DFT results

With revTPSS, we obtain for Ba2CrReO6 [Fm-3m] (remark: doubtful) a net magnetic moment of 0.1 μB per atom.
With revTPSS, we obtain for LiNbCl6 [R-3] a theoretical smallest direct gap of 2.321 eV.
Calculations on rutile VO2 [P42/mnm] with LDA yield a lattice constant a of 4.534 Å, a lattice constant c of 2.723 Å, a density of 4.921 g/cm³ and a mean distance to the nearest neighbour of 1.884 Å. In experiments on it, a = 4.53, c = 2.869 Å (rutile, high-temperature tetragonal phase) and the density is 4.67 g/cm³ (rutile).
Calculations on ordered Li$_4$Si$_{0.5}$Ge$_{0.5}$O$_4$ [Amm2] (+1.6% axial strain in the [010] direction) with PBE+D3(BJ) yield a mean electron effective mass of 0.65 electron masses.
Calculations on NbO$_6$Sn$_2$Ti [I4mm] with RPBE yield a density of states within about 0.2 eV of the Fermi level of 0.233 states/eV per atom.
Calculations on AsGaInN [R3m] (-2% equibiaxial strain in (11-20)) with LDA yield a density of states within about 0.2 eV of the Fermi level of 0.281 states/eV per atom and a mean in-plane stress, positive in tension of -2.446 GPa.
With TASK, we obtain for ordered W$_{0.25}$Mo$_{0.75}$S$_{1.5}$Se$_{0.5}$ [Cm] a theoretical smallest direct gap of 1.658 eV.
With MACE-MPA-0 (machine-learned potential), we obtain for LiNbO3-type O$_3$TiZn a formation energy of -2.5 eV per atom. When O3TiZn (R-3) is measured, the formation enthalpy is -309.1 kcal/mol, or -2.681 eV/atom (298 K).
With PBE, we obtain for ordered Ge$_{1.5}$Si$_{1.5}$N$_4$ [Pm] ((100) plane strained biaxially by +2.4%, remaining dimensions unchanged) a mean distance to the nearest neighbour of 1.803 Å, a shortest distance from Si to its first shell of neighbours of 1.762 Å and a longest distance from Si to its first shell of neighbours of 1.823 Å.
Calculations on Ge$_2$NiPd [Pmn2$_1$] (+5.4% [100]/[001] shear strain) with PBE yield a density of states within about 0.2 eV of the Fermi level of 0.322 states/eV per atom.
With PET-OMat-S (machine-learned potential), we obtain for S$_2$SeTe$_3$Zn$_6$ [P31m] (+0.8% equibiaxial strain in (0001)) a lowest optical phonon at the zone centre (negative if imaginary) of 45.57 cm⁻¹.
With PBE+D3, we obtain for MgZn2O3 [P3m1] (-1% biaxial strain in the (0001) plane) a theoretical smallest direct gap of 1.245 eV. Measurements on MgZn2O3 (alloy, P63mc) find a band gap of 3.99 eV (film, optical transmission).
With r2SCAN, we obtain for CoPtCu4 [R-3m] a net magnetic moment of 0.3 μB per atom.
With SevenNet-l3i5 (machine-learned potential), we obtain for PrLuAgZn [P4mm] a shear modulus (Hill average) of 23.20 GPa, a Young's modulus (Hill average) of 61.80 GPa, an elastic constant C11 of 78.49 GPa, an elastic constant C12 of 48.14 GPa, an elastic constant C13 of 51.93 GPa and an elastic constant C33 of 94.32 GPa.
Calculations on Ga$_3$NSb$_2$ [Imm2] with PBE yield a theoretical band gap of 0.0 eV.
With PBEsol, we obtain for PtPd4CoSi3 [Pm] a net magnetic moment of 0.1 μB per atom.
With PBEsol, we obtain for ordered Mg$_{0.5}$Cd$_{0.5}$Te [P3m1] a lowest optical phonon at the zone centre (negative if imaginary) of 31.51 cm⁻¹.
With PBEsol, we obtain for HfTi3Se8 [P-43m] a volume of 21 Å³ per atom.
With PBE, we obtain for N$_3$TiZr$_2$ [P-3m1] (-0.5% equibiaxial strain in (0001)) a theoretical band gap of 0.0 eV.
With r²SCAN+D3(BJ), we obtain for monoclinic S5 Te3 V2 W2 [Cm] (-1.2% biaxial strain in the (100) plane) (remark: doubtful) a density of states within about 0.4 eV of the Fermi level of 0.441 states/eV per atom.
Calculations on AsIn$_3$PSb [Pm] with PW91 yield a volume of 31 Å³ per atom.
Calculations on GaP [R-3m] with PBE (remark: doubtful) yield a mean electronic relative permittivity of 12.63 and a long-wavelength refractive index (mean over directions) of 3.553. Measurements on GaP (F-43m) find a refractive index of 3.31 (typical value). Measurements on GaP (cubic, F-43m) find an electronic permittivity of 9.
Calculations on Mo$_2$W [P-3m1] (-0.5% equibiaxial strain in (0001)) with LDA yield a volume of 15 Å³ per atom.
Calculations on B$_4$Cr$_3$ [Immm] (+2% equibiaxial strain in (001)) with PBE yield a longest distance from Cr to its first shell of neighbours of 2.338 Å and a strain normal to the (001) plane of -1.050 %.
With PBEsol, we obtain for a nanosheet of HgSSbSe$_2$ a mean distance to the nearest neighbour of 2.458 Å, a height between the outermost atoms of 4.967 Å, a lattice constant a of 6.587 Å, a lattice constant b of 6.634 Å and a mean distance from the Sb site to its 4 nearest neighbours of 2.569 Å.
Calculations on La$_2$O$_{10}$Ti$_3$Zn [I-4m2] with PBE yield a volume of 13 Å³ per atom.
Calculations on Hf$_2$N$_7$Zr$_5$ [C2/m] (+2.4% equibiaxial strain in (010)) with PBEsol yield a longest distance from N to its first shell of neighbours of 2.365 Å and a strain normal to the (010) plane of -1.658 %.
Calculations on AlCNbTi [P-6m2] with PET-MAD-S 1.6 (machine-learned potential) (remark: without LO-TO splitting) yield a highest zone-center phonon frequency of 651 cm⁻¹.
With MACE-MPA-0 (machine-learned potential), we obtain for ordered Ba$_{0.5}$Sr$_{0.5}$AlAs [Pm] a volume of 28 Å³ per atom.
With r2SCAN, we obtain for trigonal Mg$_3$Sb$_2$ (-2.25% equibiaxial strain in (0001)) a volume of 25 Å³ per atom. When unstrained Mg3Sb2 (P-3m1) is measured, the volume is 26.18 Å³/atom (diffraction).
Calculations on ordered MgHf$_{0.5}$Ti$_{0.5}$O$_3$ [I4mm] with PBEsol (remark: without LO-TO splitting) yield a highest zone-center phonon frequency of 851 cm⁻¹.
With r2SCAN, we obtain for AuBiCoIn [Pmn2$_1$] (+3% [001]/[010] shear strain) a density of states within about 0.2 eV of the Fermi level of 0.549 states/eV per atom, an energy relative to the unstrained cell of 1.910 meV/atom and a shear stress of 1.012 GPa.